GaSe (P-6m2): calculated and measured properties

C12: calculated: LDA 29.15 GPa; r2SCAN+rVV10 and r2SCAN 28.1 GPa; PET-MAD-S 1.6+D3(BJ) (machine-learned potential) 27 GPa; r2SCAN+rVV10 28 GPa; PBE+D3(BJ) 25.01 GPa; PET-OMAD-S+D3(BJ) (machine-learned potential) 30.82 GPa | lab: 32.5 GPa (Brillouin scattering by Chiang et al.); 29 GPa (295 K, ultrasound); 27.5 GPa (ε, single crystal, Brillouin scattering)
Formation energy: calculated: PBE+D3 -0.631 eV/atom; HSE06 -0.697 eV/atom; r²SCAN -0.693 eV/atom; MACE-MPA-0+D3(BJ) (machine-learned potential) -0.604 eV/atom; PBE -0.594 eV/atom; r2SCAN+D4 -0.682 eV/atom; SevenNet-0+D3(BJ) (machine-learned potential) -0.58 eV/atom; PBE+D3(BJ) -0.557 eV/atom; revPBE+D3 -0.65 eV/atom; HSE06+D3 -0.671 eV/atom; r2SCAN+rVV10 -0.676 eV/atom; optB86b-vdW -0.562 eV/atom; LDA -0.567 eV/atom; PET-MAD-S 1.6+D3(BJ) (machine-learned potential) -0.69 eV/atom | lab: -159 kJ/mol, or -0.824 eV/atom (formation enthalpy, 298 K)
Electronic dielectric constant: calculated: r2SCAN and r2SCAN+rVV10 6.86; r2SCAN+rVV10 shifted to the HSE06 gap 7.16; HSE06 6.66; r2SCAN with independent particles and HSE06's gap 7.38; r2SCAN+rVV10 and r2SCAN 6.86; r²SCAN 6.86 | lab: 6.73 (ε, in the basal plane, infrared reflectivity); 7.45 (in the basal plane, infrared channel spectra)
Lattice constant c: calculated: rVV10 16 Å; PBE+D3(BJ) 15.86 Å; r2SCAN+D3(BJ) 16.07 Å; r2SCAN+rVV10 16.05 Å | lab: 15.95 Å (295 K); 15.9 Å (ε); 15.916 Å (hexagonal epsilon-GaSe, X-ray powder diffraction)